[revPBE] GaCoO3 (Pm-3m, No. 221), on the lattice of InCoO3: computed electronic band gap = 0.00 eV
[GW (G0W0 from PBE)] yttrium oxide (Y2O3) (P-3m1, No. 164), on the lattice of La2O3: computed electronic band gap = 4.45 eV [experimental value: unstrained Y2O3 (bixbyite, Ia-3): band gap 5.5 eV]